Simulation summary

* tetragonal MoZrHf<sub>2</sub>N<sub>4</sub> (P4mm, tetragonal): GGA-PBE formation energy -1.36 eV per atom
* trigonal ScBP<sub>2</sub> (P-3m1, trigonal): r²SCAN (remark: doubtful: it includes the strain energy of another functional's geometry) formation energy -0.48 eV per atom
* HfSn<sub>2</sub>Te<sub>4</sub>Se<sub>2</sub>, isolated sheet: MACE-MPA-0 (machine-learned potential) formation energy -0.45 eV per atom
* orthorhombic AlGa<sub>3</sub>As<sub>3</sub>Sb (Pmm2, orthorhombic): PET-OMAD-S (machine-learned potential) formation energy -0.26 eV per atom
* trigonal Ga<sub>2</sub>InSbAs<sub>2</sub> (P3m1, trigonal): GGA-PBEsol formation energy -0.18 eV per atom
* monoclinic Sn<sub>3</sub>C<sub>2</sub>Ge (Cm, monoclinic): PBE+D3 formation energy 0.81 eV per atom
* orthorhombic PbSiCSn (Pmm2, orthorhombic): rev-vdW-DF2 (remark: doubtful: it includes the strain energy of another functional's geometry) formation energy 0.45 eV per atom
* HfSn3O8 (Immm): GGA-PBEsol (remark: doubtful: it includes the strain energy of another functional's geometry) formation energy -2.13 eV per atom
* orthorhombic PbSrO<sub>3</sub> (Cmcm, orthorhombic): SevenNet-0 (machine-learned potential) formation energy -1.76 eV per atom; vs experiment: PbSrO3 (Pnma): formation enthalpy -949.4 kJ/mol (powder, 298.15 K, isoperibol solution calorimetry in 6M HCl)
* monoclinic Nb<sub>2</sub>Hf<sub>2</sub>CN<sub>3</sub> (Pm, monoclinic): r²SCAN formation energy -1.49 eV per atom
* tetragonal Pt<sub>4</sub>YLaGe<sub>4</sub> (P4mm, tetragonal): GGA-PBE formation energy -0.89 eV per atom
* Na2Mn2AsP (P4mm): r²SCAN (remark: not the ground state; doubtful: it includes the strain energy of another functional's geometry) formation energy -0.42 eV per atom